Calculated properties

Calculations on the (1 0 0) tetragonal Na2HgSnSe4 surface (space group I-4, No. 82) (slab thickness = 6.7 Å) with TM yield a theoretical lowest direct band-gap energy E_dir of 2.309 eV.
Calculations on orthorhombic CsYbI3 (space group Pnma, No. 62) with LDA (remark: 4f levels left out) yield a theoretical lowest direct band-gap energy E_dir of 3.591 eV.
Calculations on AgAlO2 (space group Pna21) with GW (G0W0 from PBEsol) yield a theoretical lowest direct band-gap energy E_dir of 2.382 eV.
With r2SCAN, we obtain for the (11-20) surface of Cs2PtF6 (space group P-3m1) (9.3 Å film) a theoretical lowest direct band-gap energy E_dir of 2.410 eV.
Calculations on a 2D form of monoclinic SnSe5 (space group C2/m, No. 12) (2L) with r2SCAN+D3(BJ) yield a theoretical lowest direct band-gap energy E_dir of 1.097 eV.
Calculations on SrSeO4 (space group Cmcm) with TASK yield a theoretical lowest direct band-gap energy E_dir of 6.413 eV.
Calculations on monoclinic Zn6S5Te (space group C2, No. 5) with HSE06 yield a theoretical lowest direct band-gap energy E_dir of 2.696 eV.
With r2SCAN+D4, we obtain for the (0 1 0) orthorhombic SrCaHgP2 surface (space group Cmc21, No. 36) (slab thickness = 8.3 Å) a theoretical lowest direct band-gap energy E_dir of 0.767 eV.
With HSE06, we obtain for SrHOBr (space group P63mc) a theoretical lowest direct band-gap energy E_dir of 5.708 eV.
With TASK, we obtain for monoclinic BaScAuSe3 (space group P21/m, No. 11) a theoretical lowest direct band-gap energy E_dir of 0.998 eV.
Measurements on bulk BAs (zinc blende, F-43m) find a smallest direct gap of 4.12 eV (300 K, spectroscopic ellipsometry). Calculations on the (1 1 0) cubic BAs surface (slab thickness = 22.0 Å) with LAK yield a theoretical lowest direct band-gap energy E_dir of 1.932 eV.
When bulk SnSe (orthorhombic, Pnma) is measured, the smallest direct gap is 1.2 eV (300 K). Calculations on the (1 1 0) tetragonal SnSe surface (space group I4/mmm, No. 139) (slab thickness = 9.1 Å) with HSE06 yield a theoretical lowest direct band-gap energy E_dir of 1.076 eV.
With HSE12s, we obtain for the (10-10) trigonal CsKNaP surface (space group P-3m1, No. 164) (slab thickness = 4.5 Å) a theoretical lowest direct band-gap energy E_dir of 0.363 eV.
With HSE06+D3, we obtain for orthorhombic Ga2SeS (space group Pmn21, No. 31) a theoretical lowest direct band-gap energy E_dir of 2.240 eV.
With GLLB-SC, we obtain for a 2D form of monoclinic NbTeI3 (space group P2/c, No. 13) (layer count 1) a theoretical lowest direct band-gap energy E_dir of 1.364 eV.
With HSE06, we obtain for trigonal CsLiSnCl6 (space group P312, No. 149) a theoretical lowest direct band-gap energy E_dir of 4.584 eV.
With TASK, we obtain for the (11-20) trigonal WMoAl2N4 surface (space group P3m1, No. 156) (slab thickness = 6.0 Å) a theoretical lowest direct band-gap energy E_dir of 0.794 eV.
Calculations on the (10-10) rhombohedral ZnSnF6 surface (space group R-3, No. 148) (slab thickness = 6.0 Å) with BEEF-vdW yield a theoretical lowest direct band-gap energy E_dir of 2.586 eV.
Calculations on cubic Cs2RbGaF6 (space group Fm-3m, No. 225) with HSE06 yield a theoretical lowest direct band-gap energy E_dir of 8.323 eV.
Calculations on a 2D form of rhombohedral CaGe2As2 (space group R-3m, No. 166) (layer count 1) with r2SCAN+rVV10 yield a theoretical lowest direct band-gap energy E_dir of 1.356 eV.
Calculations on the (11-20) trigonal CdHg2ZnS4 surface (space group P3m1, No. 156) (slab thickness = 4.0 Å) with HSE06 yield a theoretical lowest direct band-gap energy E_dir of 2.743 eV.
With HSEsol, we obtain for the (1 1 0) tetragonal Li2BrI surface (space group I-42d, No. 122) (slab thickness = 4.3 Å) a theoretical lowest direct band-gap energy E_dir of 5.922 eV.
Measurements on GaAl2N3 (alloy, P63mc) find a band gap of 4.87 eV (film, optical transmittance and reflectance). Calculations on GaAl2N3 (space group P31m) with PBEsol yield a theoretical lowest direct band-gap energy E_dir of 3.328 eV.
With HSE06, we obtain for the (100) surface of MgCd2S3 (space group Cmc21) (18.4 Å film) a theoretical lowest direct band-gap energy E_dir of 3.105 eV.